Relaxed structures from a DFT study of interstitial Mn in AlP (F-43m)

They can include metastable forms and reference structures, such as a clean host or a free molecule. Learned potentials proposed many of the starting structures, and made any amorphous part.

A periodic cell (Al27MnP27, charge +2, net moment 5 μB), relaxed in r2SCAN:
55
Lattice="-8.2175 0 8.2175 0 8.2175 8.2175 -8.2175 8.2175 0" pbc="T T T"
Al -2.789 2.789 0.031
Al -5.442 5.446 0.041
Al -8.223 8.23 0.108
Al -2.742 0.016 2.74
Al -0.017 2.74 2.742
Al -5.452 2.791 2.692
Al -2.796 5.448 2.685
Al -8.222 5.502 2.738
Al -5.505 8.219 2.745
P -4.118 4.122 4.115
P -6.868 6.864 4.108
P -9.598 9.599 4.101
Al -2.739 2.74 5.466
Al -8.231 2.871 5.468
Al -10.963 5.501 5.475
Al -5.498 5.501 5.464
Al -13.592 8.231 5.478
Al -8.229 8.233 5.471
Al -2.866 8.233 5.462
Al -5.501 10.959 5.474
Al -8.229 13.596 5.471
P -9.594 6.862 6.83
P -4.13 6.851 6.85
P -6.86 9.6 6.837
P -6.846 4.143 6.854
P -12.322 9.619 6.86
P -9.612 12.329 6.853
Al -5.487 2.761 8.212
Al -8.235 5.503 8.201
Al -2.756 5.487 8.212
Al -10.954 8.219 8.194
Al -5.501 8.231 8.199
Al -8.224 10.957 8.197
P -9.583 4.122 9.579
P -12.337 6.884 9.579
P -6.848 6.85 9.571
P -15.057 9.619 9.595
P -9.622 9.622 9.56
P -4.123 9.587 9.578
P -12.338 12.343 9.577
P -6.876 12.338 9.576
P -9.612 15.066 9.589
Al -8.238 8.234 10.831
Al -5.486 5.485 10.943
Al -10.974 10.979 10.944
P -9.611 6.846 12.304
P -12.357 9.62 12.296
P -6.852 9.605 12.31
P -15.066 12.329 12.304
P -9.616 12.362 12.3
P -12.33 15.068 12.304
Mn -8.226 8.221 13.689
P -12.34 12.338 15.043
P -9.605 9.605 15.064
P -15.061 15.06 15.075

A periodic cell (Al27MnP27, charge +2, net moment 5 μB), relaxed in HSE06:
55
Lattice="-8.2175 0 8.2175 0 8.2175 8.2175 -8.2175 8.2175 0" pbc="T T T"
Al -0.036 0.03 0.041
Al -2.676 2.671 0.044
Al -5.462 5.464 0.112
Al -2.679 0.03 2.682
Al -5.46 2.736 2.74
Al -0.037 2.671 2.68
Al -8.191 5.47 2.745
Al -2.738 5.455 2.742
Al -5.472 8.189 2.742
P -4.1 4.1 4.104
P -6.829 6.832 4.107
P -9.575 9.572 4.119
Al -5.467 0.113 5.47
Al -8.197 2.734 5.474
Al -2.737 2.735 5.465
Al -10.826 5.463 5.473
Al -5.467 5.459 5.472
Al -0.109 5.465 5.466
Al -8.193 8.189 5.465
Al -2.736 8.191 5.474
Al -5.465 10.83 5.469
P -6.836 4.097 6.836
P -4.101 6.835 6.831
P -9.56 6.852 6.858
P -12.295 9.593 6.859
P -6.847 9.559 6.851
P -9.59 12.3 6.856
Al -5.472 2.736 8.199
Al -8.194 5.456 8.197
Al -2.742 5.47 8.195
Al -10.935 8.211 8.217
Al -5.461 8.188 8.197
Al -8.206 10.937 8.209
P -9.574 4.114 9.579
P -12.294 6.854 9.594
P -6.858 6.855 9.563
P -15.034 9.572 9.578
P -9.578 9.588 9.578
P -4.116 9.572 9.579
P -12.298 12.298 9.563
P -6.852 12.299 9.593
P -9.575 15.03 9.579
Al -5.469 5.465 10.826
Al -8.216 8.214 10.937
Al -10.945 10.938 10.949
P -9.59 6.854 12.295
P -12.303 9.558 12.305
P -6.856 9.593 12.296
P -15.076 12.294 12.294
P -9.56 12.3 12.302
P -12.298 15.072 12.3
Mn -13.685 13.687 13.688
P -9.574 9.572 15.039
P -12.29 12.292 15.081
P -15.071 15.072 15.075

A periodic cell (Al27MnP27, charge +1, net moment 4 μB), relaxed in HSE06:
55
Lattice="-8.2175 0 8.2175 0 8.2175 8.2175 -8.2175 8.2175 0" pbc="T T T"
Al -2.809 2.784 0.046
Al -5.487 5.47 0.032
Al -8.264 8.24 0.107
Al -5.475 2.786 2.711
Al -2.798 5.449 2.71
Al -0.032 2.735 2.755
Al -5.512 8.22 2.757
P -4.136 4.122 4.13
P -6.881 6.859 4.117
P -9.617 9.589 4.115
Al -2.761 2.735 5.481
Al -5.519 5.49 5.487
Al -13.621 8.239 5.471
Al -8.248 8.222 5.485
Al -2.818 8.25 5.474
Al -5.514 10.953 5.492
Al -8.253 13.592 5.479
P -4.14 6.859 6.847
P -6.886 4.119 6.85
P -9.615 6.856 6.851
P -12.34 9.61 6.874
P -6.88 9.591 6.853
P -9.635 12.321 6.871
Al -5.514 2.753 8.219
Al -8.246 5.493 8.217
Al -2.78 5.488 8.222
Al -10.976 8.217 8.22
Al -5.513 8.22 8.215
Al -8.245 10.954 8.216
P -9.599 4.116 9.593
P -12.356 6.87 9.596
P -6.879 6.861 9.59
P -15.077 9.61 9.609
P -9.632 9.612 9.582
P -4.144 9.583 9.596
P -12.366 12.34 9.586
P -6.89 12.338 9.584
P -9.627 15.054 9.605
Al -8.264 8.245 10.906
Al -5.511 5.488 10.954
Al -2.764 8.221 10.967
Al -10.996 10.971 10.954
Al -8.242 13.703 10.972
P -9.629 6.812 12.323
P -12.365 9.613 12.321
P -6.827 9.613 12.313
P -15.075 12.319 12.317
P -9.634 12.342 12.317
P -12.342 15.056 12.321
Mn -8.236 8.215 13.712
Al -8.271 11.01 13.682
Al -10.98 13.703 13.708
P -9.635 9.623 15.128
P -12.367 12.341 15.064
P -15.092 15.068 15.07

A periodic cell (Al27MnP27, net moment 3 μB), relaxed in HSE06 with forces of up to 0.11 eV/Å left:
55
Lattice="-8.2175 0 8.2175 0 8.2175 8.2175 -8.2175 8.2175 0" pbc="T T T"
Al -0.033 0.044 0.035
Al -2.735 2.738 0.012
Al -5.516 5.507 0.055
Al -2.708 0.046 2.707
Al -0.009 2.738 2.73
Al -5.484 8.206 2.744
Al -2.751 5.474 2.75
P -4.113 4.102 4.115
P -6.849 6.841 4.111
P -9.576 9.605 4.121
Al -10.911 5.508 5.446
Al -5.479 5.47 5.482
Al -0.052 5.506 5.514
Al -8.216 8.207 5.475
Al -2.743 8.206 5.489
Al -10.967 10.949 5.49
Al -5.482 10.852 5.479
P -6.846 4.101 6.849
P -12.334 9.571 6.843
P -4.11 6.839 6.853
P -9.582 6.853 6.853
P -6.866 9.567 6.869
P -9.595 12.317 6.86
Al -8.21 5.475 8.21
Al -10.965 8.209 8.213
Al -5.474 8.205 8.22
Al -13.686 10.95 8.212
Al -8.227 10.948 8.229
Al -10.954 13.691 8.225
P -9.59 4.126 9.589
P -12.323 6.853 9.596
P -6.855 6.851 9.584
P -15.054 9.603 9.6
P -9.588 9.57 9.592
P -4.123 9.604 9.578
P -12.317 12.318 9.586
P -6.861 12.316 9.597
P -9.588 15.068 9.589
Al -5.443 5.508 10.914
Al -8.21 8.208 10.97
Al -10.95 10.949 10.954
Al -5.488 10.949 10.97
Al -8.222 13.693 10.956
P -9.598 6.852 12.324
P -12.31 9.567 12.313
P -6.842 9.572 12.339
P -15.057 12.318 12.343
P -9.582 12.319 12.319
P -12.264 15.112 12.263
Al -8.21 10.95 13.691
Mn -13.693 13.693 13.703
Al -13.694 16.401 13.699
P -9.601 9.605 15.058
P -12.344 12.322 15.053
P -15.131 15.108 15.13

A periodic cell (Al27MnP27, charge -1, net moment 2 μB), relaxed in HSE06:
55
Lattice="-8.2175 0 8.2175 0 8.2175 8.2175 -8.2175 8.2175 0" pbc="T T T"
Al -0.03 0.019 0.022
Al -5.518 5.494 0.037
Al -2.724 0.018 2.717
Al -0.019 2.75 2.731
Al -2.745 5.482 2.75
Al -5.484 8.207 2.74
P -4.108 4.105 4.114
P -6.849 6.84 4.112
P -9.58 9.591 4.112
Al -10.925 5.49 5.445
Al -5.478 5.471 5.484
Al -13.69 8.223 5.491
Al -8.221 8.206 5.478
Al -2.737 8.203 5.483
Al -10.955 10.947 5.484
Al -5.487 10.903 5.471
Al -8.24 13.693 5.515
P -6.848 4.103 6.854
P -4.107 6.84 6.853
P -9.59 6.853 6.852
P -12.323 9.588 6.856
P -6.855 9.572 6.854
P -9.592 12.311 6.864
Al -10.956 2.754 8.223
Al -8.211 5.482 8.216
Al -10.961 8.215 8.218
Al -5.478 8.204 8.221
Al -13.695 10.945 8.225
Al -8.215 10.945 8.222
Al -10.95 13.689 8.224
P -9.595 4.134 9.584
P -6.846 6.848 9.596
P -12.327 6.854 9.59
P -15.07 9.593 9.601
P -9.583 9.577 9.594
P -4.117 9.598 9.574
P -12.31 12.311 9.583
P -6.862 12.315 9.6
P -9.59 15.062 9.591
Al -13.662 13.689 10.934
Al -8.208 8.211 10.971
Al -10.956 10.944 10.962
Al -5.48 10.949 10.963
Al -8.222 13.694 10.957
P -9.581 6.847 12.332
P -12.321 9.57 12.323
P -6.845 9.585 12.333
P -15.077 12.313 12.311
P -9.58 12.315 12.317
P -12.292 15.122 12.288
Al -8.217 10.948 13.698
Mn -13.699 13.7 13.701
P -9.605 9.599 15.063
P -12.338 12.331 15.062
P -15.11 15.125 15.109

A periodic cell (Al27MnP27, charge -3), relaxed in HSE06:
55
Lattice="-8.2175 0 8.2175 0 8.2175 8.2175 -8.2175 8.2175 0" pbc="T T T"
P -4.09 4.092 4.094
P -6.835 6.841 4.098
P -9.573 9.565 4.095
Al -5.465 5.461 5.471
Al -8.205 8.212 5.489
Al -10.934 10.929 5.48
P -6.843 4.092 6.844
P -9.592 6.826 6.823
P -4.095 6.844 6.839
P -12.327 9.562 6.826
P -6.821 9.606 6.824
P -9.562 12.326 6.829
Al -8.218 5.473 8.22
Al -10.957 8.191 8.198
Al -5.483 8.215 8.212
Al -13.676 10.929 8.219
Al -8.195 10.953 8.2
Al -10.941 13.668 8.213
P -9.573 4.073 9.579
P -12.328 6.825 9.562
P -6.824 6.828 9.592
P -15.062 9.566 9.579
P -9.575 9.573 9.578
P -4.086 9.566 9.579
P -12.325 12.325 9.589
P -6.824 12.325 9.566
P -9.575 15.047 9.58
Al -10.932 5.472 10.936
Al -13.665 8.213 10.944
Al -5.474 10.928 10.939
Al -8.207 13.665 10.944
Al -8.194 8.191 10.962
Al -16.394 10.95 10.978
Al -10.954 10.952 10.956
Al -13.677 13.678 11.028
Al -10.959 16.385 10.969
P -9.56 6.824 12.334
P -12.331 9.607 12.33
P -6.823 9.562 12.331
P -15.093 12.322 12.271
P -9.59 12.328 12.327
P -12.3 15.1 12.288
Al -10.942 8.217 13.669
Al -8.217 10.929 13.677
Al -13.686 11.058 13.686
Al -16.337 13.676 13.697
Mn -13.685 13.654 13.695
Al -11.033 13.679 13.68
Al -13.684 16.342 13.69
P -9.576 9.566 15.067
P -12.279 12.315 15.094
P -15.078 15.1 15.079
Al -13.691 13.676 16.341
Al -10.973 10.954 16.399
Al -16.404 16.384 16.41

A periodic cell (Al27MnP27, charge -3), relaxed in HSE06:
55
Lattice="-8.2175 0 8.2175 0 8.2175 8.2175 -8.2175 8.2175 0" pbc="T T T"
Al -8.205 10.912 2.734
P -4.095 4.098 4.098
P -6.839 6.846 4.095
P -9.579 9.564 4.099
Al -5.467 5.468 5.471
Al -8.208 8.211 5.482
Al -10.935 10.934 5.472
P -6.841 4.094 6.841
P -9.582 6.834 6.835
P -4.091 6.847 6.841
P -12.317 9.576 6.837
P -6.824 9.592 6.831
P -9.568 12.323 6.831
Al -8.216 5.466 8.22
Al -10.948 8.197 8.207
Al -5.474 8.211 8.214
Al -13.684 10.932 8.219
Al -2.723 10.914 8.213
Al -8.201 10.95 8.203
Al -10.937 13.673 8.217
Al -8.206 16.406 8.213
P -9.572 4.072 9.579
P -12.32 6.832 9.573
P -6.835 6.837 9.583
P -15.06 9.565 9.573
P -9.576 9.585 9.576
P -4.088 9.561 9.585
P -12.323 12.32 9.585
P -6.828 12.318 9.571
P -9.575 15.056 9.579
Al -10.932 5.464 10.936
Al -13.674 8.212 10.942
Al -5.464 10.932 10.939
Al -8.211 13.671 10.94
Al -8.206 8.199 10.951
Al -10.95 10.948 10.951
Al -13.687 13.681 10.977
Al -10.939 16.405 10.953
P -9.571 6.833 12.321
P -12.327 9.593 12.326
P -6.835 9.577 12.317
P -15.115 12.297 12.252
P -9.584 12.321 12.321
P -12.29 15.112 12.28
Al -10.939 8.214 13.676
Al -8.217 10.932 13.685
Al -13.684 10.989 13.689
Al -16.389 13.681 13.686
Mn -13.685 13.657 13.693
Al -10.977 13.68 13.687
Al -13.685 16.401 13.687
P -9.57 9.563 15.064
P -12.251 12.296 15.119
P -15.087 15.115 15.088
Al -13.684 13.679 16.393

A periodic cell (Al27MnP27, charge -2, net moment 1 μB), relaxed in HSE06 with forces of up to 0.11 eV/Å left:
55
Lattice="-8.2175 0 8.2175 0 8.2175 8.2175 -8.2175 8.2175 0" pbc="T T T"
Al -5.476 5.497 0.043
Al -8.224 10.925 2.739
Al -5.476 8.231 2.754
P -4.104 4.103 4.11
P -6.848 6.849 4.114
P -9.598 9.578 4.117
Al -10.929 5.494 5.485
Al -5.478 5.469 5.482
Al -0.022 5.483 5.474
Al -8.207 8.232 5.487
Al -10.961 10.939 5.491
P -4.111 6.85 6.849
P -12.334 9.561 6.843
P -6.84 9.623 6.84
P -9.592 12.322 6.849
P -6.854 4.105 6.855
P -9.572 6.864 6.855
Al -8.228 5.471 8.228
Al -10.956 8.213 8.222
Al -5.484 8.233 8.208
Al -13.692 10.936 8.213
Al -2.744 10.93 8.216
Al -8.217 10.964 8.223
Al -10.955 13.685 8.221
Al -8.235 16.421 8.231
P -9.593 4.086 9.587
P -12.319 6.866 9.612
P -6.856 6.865 9.57
P -15.064 9.577 9.58
P -9.583 9.591 9.593
P -4.114 9.58 9.597
P -12.329 12.317 9.579
P -6.845 12.32 9.601
P -9.589 15.051 9.59
Al -5.486 5.481 10.921
Al -10.947 16.419 10.949
Al -10.946 5.472 10.957
Al -8.212 8.212 10.966
Al -5.484 10.937 10.971
Al -10.956 10.963 10.96
Al -8.22 13.686 10.959
P -9.602 6.864 12.327
P -12.34 9.624 12.335
P -6.837 9.562 12.345
P -15.128 12.342 12.262
P -9.582 12.323 12.331
P -12.293 15.085 12.28
Al -10.972 8.232 13.691
Al -8.212 10.94 13.693
Al -13.701 11.02 13.696
Mn -13.699 13.682 13.702
Al -13.692 16.368 13.705
P -9.585 9.581 15.061
P -12.281 12.351 15.117
P -15.109 15.089 15.116

A periodic cell (Al27MnP27, charge +2, net moment 5 μB), relaxed in DD-RSH-CAM:
55
Lattice="-8.2175 0 8.2175 0 8.2175 8.2175 -8.2175 8.2175 0" pbc="T T T"
Al -0.034 0.03 0.039
Al -2.674 2.667 0.044
Al -5.458 5.465 0.122
Al -2.68 0.03 2.684
Al -5.458 2.735 2.74
Al -0.039 2.669 2.679
Al -8.197 5.467 2.741
Al -2.738 5.454 2.742
Al -5.473 8.191 2.745
P -4.1 4.099 4.103
P -6.834 6.829 4.102
P -9.574 9.571 4.116
Al -5.468 0.122 5.468
Al -8.197 2.736 5.478
Al -2.735 2.734 5.462
Al -10.815 5.465 5.478
Al -5.466 5.461 5.47
Al -0.118 5.467 5.461
Al -8.191 8.191 5.463
Al -2.742 8.191 5.478
Al -5.466 10.815 5.471
P -6.832 4.099 6.836
P -4.099 6.828 6.838
P -9.554 6.858 6.861
P -12.295 9.597 6.859
P -6.855 9.56 6.857
P -9.591 12.299 6.852
Al -5.474 2.734 8.201
Al -8.195 5.453 8.197
Al -2.735 5.467 8.2
Al -10.938 8.211 8.216
Al -5.458 8.192 8.194
Al -8.21 10.941 8.214
P -9.576 4.111 9.579
P -12.293 6.857 9.601
P -6.859 6.859 9.553
P -15.038 9.571 9.58
P -9.576 9.581 9.577
P -4.112 9.571 9.579
P -12.302 12.3 9.561
P -6.85 12.299 9.595
P -9.575 15.039 9.579
Al -5.475 5.467 10.816
Al -8.213 8.211 10.939
Al -10.94 10.941 10.942
P -9.598 6.86 12.295
P -12.296 9.561 12.3
P -6.859 9.598 12.296
P -15.086 12.281 12.284
P -9.56 12.299 12.303
P -12.29 15.08 12.292
Mn -13.684 13.681 13.688
P -9.575 9.571 15.04
P -12.279 12.279 15.092
P -15.078 15.08 15.082

A periodic cell (Al27MnP27, charge +1, net moment 4 μB), relaxed in DD-RSH-CAM:
55
Lattice="-8.2175 0 8.2175 0 8.2175 8.2175 -8.2175 8.2175 0" pbc="T T T"
Al -5.469 5.439 0.048
Al -2.799 2.78 0.062
Al -8.282 8.238 0.125
Al -5.461 2.777 2.714
Al -2.802 5.435 2.713
Al -2.76 0.007 2.754
Al -0.033 2.733 2.753
Al -5.515 8.214 2.757
P -4.137 4.117 4.13
P -6.883 6.855 4.114
P -9.615 9.596 4.117
Al -2.759 2.735 5.481
Al -8.284 2.832 5.462
Al -5.516 5.492 5.483
Al -13.594 8.237 5.462
Al -8.251 8.219 5.483
Al -2.854 8.239 5.483
Al -5.517 10.958 5.493
Al -8.256 13.587 5.481
P -6.876 4.123 6.847
P -6.883 9.595 6.849
P -9.617 6.855 6.852
P -4.155 6.855 6.865
P -12.34 9.613 6.876
P -9.633 12.32 6.87
Al -5.513 2.753 8.22
Al -8.249 5.485 8.211
Al -2.776 5.484 8.221
Al -10.977 8.215 8.218
Al -5.516 8.229 8.22
Al -8.241 10.956 8.216
P -9.6 4.121 9.601
P -6.869 6.849 9.576
P -12.353 6.863 9.597
P -15.077 9.605 9.606
P -9.636 9.617 9.572
P -4.137 9.585 9.601
P -12.364 12.339 9.588
P -6.885 12.33 9.595
P -9.638 15.056 9.606
Al -8.255 8.241 10.864
Al -5.509 5.484 10.957
Al -10.994 10.966 10.958
Al -8.246 13.706 10.966
P -9.638 6.833 12.302
P -12.375 9.613 12.32
P -6.834 9.632 12.301
P -15.08 12.321 12.317
P -9.643 12.359 12.305
P -12.337 15.053 12.318
Mn -8.235 8.23 13.714
Al -10.979 13.7 13.711
P -9.652 9.644 15.116
P -12.356 12.33 15.072
P -15.061 15.057 15.096

A periodic cell (Al27MnP27, net moment 3 μB), relaxed in DD-RSH-CAM with forces of up to 0.11 eV/Å left:
55
Lattice="-8.2175 0 8.2175 0 8.2175 8.2175 -8.2175 8.2175 0" pbc="T T T"
Al -0.041 0.028 0.044
Al -2.712 2.699 0.035
Al -5.503 5.505 0.098
Al -2.697 0.028 2.701
Al -0.028 2.7 2.712
Al -2.744 5.473 2.748
Al -5.483 8.209 2.746
Al -5.481 2.732 2.754
P -4.111 4.11 4.11
P -6.85 6.847 4.109
P -9.582 9.592 4.114
Al -5.478 0.028 5.481
Al -8.211 2.734 5.484
Al -2.748 2.733 5.477
Al -10.866 5.509 5.457
Al -5.479 5.473 5.482
Al -0.097 5.506 5.502
Al -8.216 8.21 5.475
Al -2.742 8.21 5.489
Al -5.483 10.834 5.481
P -6.849 4.11 6.852
P -4.109 6.848 6.855
P -9.574 6.861 6.86
P -12.32 9.59 6.853
P -6.865 9.57 6.866
P -9.605 12.313 6.858
Al -5.478 2.733 8.21
Al -8.216 5.474 8.214
Al -10.96 8.21 8.218
Al -5.475 8.209 8.22
Al -8.224 10.954 8.225
Al -10.955 13.69 8.224
P -9.588 4.118 9.59
P -12.316 6.858 9.606
P -6.865 6.86 9.572
P -15.058 9.591 9.594
P -9.589 9.591 9.59
P -4.118 9.592 9.588
P -12.319 12.313 9.578
P -6.859 12.313 9.604
P -9.586 15.066 9.589
Al -5.459 5.509 10.866
Al -8.217 8.212 10.963
Al -10.952 10.955 10.958
Al -8.221 13.689 10.96
P -9.605 6.862 12.316
P -12.312 9.571 12.317
P -6.856 9.589 12.328
P -15.086 12.307 12.31
P -9.574 12.315 12.323
P -12.277 15.113 12.27
Mn -13.694 13.702 13.701
P -9.593 9.592 15.064
P -12.311 12.305 15.086
P -15.122 15.109 15.12

A periodic cell (Al27MnP27, charge -1, net moment 2 μB), relaxed in DD-RSH-CAM:
55
Lattice="-8.2175 0 8.2175 0 8.2175 8.2175 -8.2175 8.2175 0" pbc="T T T"
Al -0.036 0.011 0.035
Al -2.714 2.717 0.028
Al -5.499 5.494 0.085
Al -2.709 0.01 2.71
Al -5.476 2.732 2.744
Al -0.031 2.716 2.715
Al -2.742 5.477 2.746
Al -5.486 8.212 2.741
P -4.107 4.106 4.11
P -6.852 6.847 4.11
P -9.586 9.587 4.106
Al -5.476 0.058 5.486
Al -8.218 2.732 5.485
Al -10.879 5.491 5.463
Al -5.479 5.473 5.482
Al -0.078 5.485 5.497
Al -8.221 8.211 5.477
Al -2.739 8.21 5.486
Al -10.955 10.949 5.48
Al -5.484 10.876 5.475
P -6.851 4.108 6.853
P -4.107 6.846 6.853
P -9.578 6.86 6.859
P -12.318 9.6 6.862
P -6.854 9.572 6.856
P -9.596 12.312 6.862
Al -8.216 5.476 8.219
Al -10.959 8.215 8.22
Al -5.472 8.211 8.223
Al -13.702 10.948 8.223
Al -8.215 10.948 8.222
Al -10.955 13.688 8.223
P -9.592 4.118 9.588
P -12.32 6.862 9.603
P -6.856 6.86 9.577
P -15.075 9.587 9.594
P -9.585 9.585 9.592
P -4.106 9.591 9.586
P -12.317 12.31 9.579
P -6.858 12.315 9.602
P -9.589 15.058 9.59
Al -5.463 5.483 10.88
Al -8.212 8.213 10.965
Al -10.956 10.947 10.961
Al -8.22 13.69 10.959
P -9.599 6.86 12.321
P -12.322 9.572 12.322
P -6.855 9.598 12.323
P -15.1 12.307 12.292
P -9.579 12.314 12.32
P -12.296 15.118 12.29
Mn -13.698 13.702 13.7
P -9.594 9.59 15.07
P -12.306 12.31 15.094
P -15.106 15.12 15.103

A periodic cell (Al27MnP27, charge -3), relaxed in DD-RSH-CAM with forces of up to 0.12 eV/Å left:
55
Lattice="-8.2175 0 8.2175 0 8.2175 8.2175 -8.2175 8.2175 0" pbc="T T T"
Al -10.914 8.19 2.743
Al -8.204 10.93 2.74
P -4.089 4.095 4.086
P -6.828 6.843 4.101
P -9.564 9.575 4.098
Al -10.927 5.457 5.471
Al -5.465 5.455 5.47
Al -8.2 8.205 5.476
Al -10.949 10.93 5.476
Al -8.225 13.679 5.47
P -9.572 6.846 6.84
P -4.106 6.845 6.839
P -12.327 9.574 6.839
P -6.839 9.592 6.838
P -9.595 12.311 6.844
P -6.845 4.098 6.852
Al -8.208 5.47 8.219
Al -10.96 8.195 8.197
Al -5.481 8.21 8.212
Al -13.672 10.941 8.211
Al -8.201 10.947 8.202
Al -10.955 13.675 8.204
Al -8.228 16.406 8.204
P -9.575 4.082 9.58
P -12.332 6.827 9.557
P -6.819 6.828 9.592
P -15.059 9.568 9.57
P -9.576 9.569 9.579
P -4.087 9.567 9.589
P -12.326 12.33 9.598
P -6.825 12.33 9.555
P -9.574 15.04 9.579
Al -10.944 5.472 10.939
Al -13.667 8.205 10.947
Al -5.479 10.939 10.944
Al -8.187 8.193 10.959
Al -10.948 10.95 10.956
Al -13.676 13.689 11.021
Al -8.194 13.673 10.954
P -9.581 6.847 12.314
P -12.311 9.591 12.316
P -6.826 9.576 12.314
P -15.098 12.301 12.292
P -9.557 12.312 12.314
P -12.259 15.102 12.314
Al -10.949 8.205 13.683
Al -8.201 10.932 13.683
Al -13.686 10.964 13.686
Mn -13.684 13.661 13.692
Al -13.686 16.4 13.685
P -9.583 9.574 15.061
P -12.275 12.291 15.081
P -15.115 15.104 15.052
Al -10.94 10.93 16.424
Al -13.696 13.687 16.35

A periodic cell (Al27MnP27, charge -3, net moment 4 μB), relaxed in DD-RSH-CAM with forces of up to 0.11 eV/Å left:
55
Lattice="-8.2175 0 8.2175 0 8.2175 8.2175 -8.2175 8.2175 0" pbc="T T T"
Al -0.04 0.017 0.043
Al -2.687 2.673 0.028
Al -5.481 5.479 0.061
Al -2.674 0.017 2.681
Al -0.028 2.669 2.694
P -4.09 4.101 4.085
P -6.835 6.837 4.102
P -9.58 9.579 4.112
Al -5.465 0.018 5.472
Al -8.195 2.725 5.47
Al -5.463 5.446 5.471
Al -10.873 5.478 5.456
Al -0.054 5.474 5.479
Al -8.201 8.204 5.467
Al -2.731 8.204 5.473
Al -10.954 10.944 5.473
Al -5.47 10.857 5.465
P -9.562 6.848 6.843
P -4.096 6.838 6.84
P -12.308 9.581 6.843
P -6.84 9.566 6.846
P -9.576 12.303 6.846
P -6.842 4.103 6.852
Al -8.205 5.467 8.217
Al -10.954 8.187 8.208
Al -5.457 8.208 8.212
Al -13.679 10.939 8.207
Al -8.198 10.939 8.214
Al -10.944 13.664 8.208
P -9.577 4.108 9.578
P -12.32 6.849 9.592
P -6.831 6.846 9.563
P -15.051 9.582 9.573
P -9.574 9.573 9.58
P -4.101 9.584 9.583
P -12.31 12.309 9.569
P -6.841 12.311 9.587
P -9.575 15.04 9.579
Al -10.945 5.469 10.941
Al -5.454 5.472 10.885
Al -13.693 8.207 10.947
Al -10.95 10.94 10.946
Al -8.193 8.185 10.95
Al -5.471 10.939 10.952
Al -8.205 13.665 10.951
P -9.589 6.849 12.312
P -12.312 9.566 12.309
P -6.841 9.581 12.315
P -15.093 12.289 12.278
P -9.572 12.303 12.311
P -12.27 15.11 12.267
Mn -13.683 13.689 13.688
P -9.573 9.581 15.041
P -12.284 12.293 15.087
P -15.105 15.111 15.101

A periodic cell (Al27MnP27, charge -2, net moment 1 μB), relaxed in DD-RSH-CAM:
55
Lattice="-8.2175 0 8.2175 0 8.2175 8.2175 -8.2175 8.2175 0" pbc="T T T"
Al -8.239 8.219 0.025
Al -5.487 5.499 0.085
Al -8.218 5.474 2.743
Al -2.738 5.461 2.745
Al -10.936 8.219 2.725
Al -8.234 10.901 2.728
Al -5.478 8.223 2.753
P -4.115 4.1 4.119
P -6.849 6.86 4.11
P -9.592 9.571 4.119
Al -5.474 0.018 5.486
Al -10.875 5.497 5.474
Al -5.482 5.478 5.48
Al -0.075 5.487 5.477
Al -8.206 8.221 5.483
Al -2.754 8.222 5.477
Al -10.957 10.936 5.48
Al -5.484 10.92 5.477
P -6.843 4.098 6.847
P -4.113 6.858 6.849
P -6.848 9.602 6.847
P -9.566 6.864 6.868
P -12.326 9.591 6.853
P -9.603 12.321 6.853
Al -8.215 5.461 8.224
Al -10.96 8.215 8.22
Al -5.484 8.222 8.207
Al -13.699 10.935 8.223
Al -2.723 10.915 8.238
Al -8.222 10.96 8.22
Al -10.956 13.694 8.221
P -9.586 4.096 9.592
P -12.312 6.865 9.612
P -6.864 6.868 9.572
P -15.063 9.572 9.586
P -9.588 9.594 9.589
P -4.111 9.572 9.586
P -12.327 12.322 9.573
P -6.852 12.315 9.605
P -9.587 15.061 9.592
Al -5.486 5.486 10.886
Al -8.215 8.219 10.965
Al -5.473 10.937 10.962
Al -10.96 10.959 10.954
P -9.607 6.867 12.314
P -12.333 9.602 12.33
P -6.845 9.589 12.332
P -15.123 12.323 12.27
P -9.576 12.312 12.324
P -12.287 15.111 12.284
Al -8.216 10.936 13.704
Mn -13.701 13.699 13.698
P -9.593 9.573 15.067
P -12.279 12.343 15.118
P -15.112 15.113 15.111

A periodic cell (Al27MnP27, charge +2, net moment 5 μB), relaxed in HSE06:
55
Lattice="-8.2175 0 8.2175 0 8.2175 8.2175 -8.2175 8.2175 0" pbc="T T T"
Al -2.792 2.796 0.032
Al -5.441 5.441 0.041
Al -8.226 8.23 0.113
Al -2.742 0.016 2.741
Al -0.019 2.741 2.743
Al -5.449 2.795 2.69
Al -2.8 5.442 2.683
Al -8.223 5.501 2.744
Al -5.498 8.225 2.74
P -4.121 4.122 4.117
P -6.86 6.869 4.1
P -9.597 9.598 4.102
Al -2.739 2.74 5.463
Al -8.23 2.882 5.47
Al -10.954 5.502 5.478
Al -5.502 5.5 5.463
Al -13.588 8.229 5.472
Al -8.23 8.228 5.468
Al -2.873 8.23 5.467
Al -5.503 10.956 5.479
Al -8.228 13.593 5.47
P -9.597 6.871 6.84
P -6.865 9.595 6.837
P -9.61 12.327 6.85
P -6.836 4.137 6.862
P -4.135 6.845 6.854
P -12.322 9.619 6.854
Al -5.48 2.755 8.22
Al -8.237 5.498 8.196
Al -2.751 5.486 8.211
Al -10.962 8.225 8.2
Al -5.498 8.235 8.199
Al -8.222 10.96 8.197
P -9.584 4.122 9.579
P -6.847 6.846 9.559
P -12.339 6.878 9.579
P -15.061 9.619 9.597
P -9.615 9.619 9.559
P -4.119 9.591 9.579
P -6.877 12.341 9.58
P -12.341 12.353 9.577
P -9.613 15.064 9.594
Al -8.231 8.23 10.826
Al -5.49 5.488 10.946
Al -10.98 10.974 10.933
P -9.62 6.841 12.296
P -12.355 9.622 12.3
P -6.848 9.616 12.305
P -15.065 12.326 12.306
P -9.624 12.354 12.293
P -12.323 15.063 12.305
Mn -8.228 8.226 13.688
P -12.338 12.341 15.038
P -9.612 9.615 15.069
P -15.054 15.056 15.08
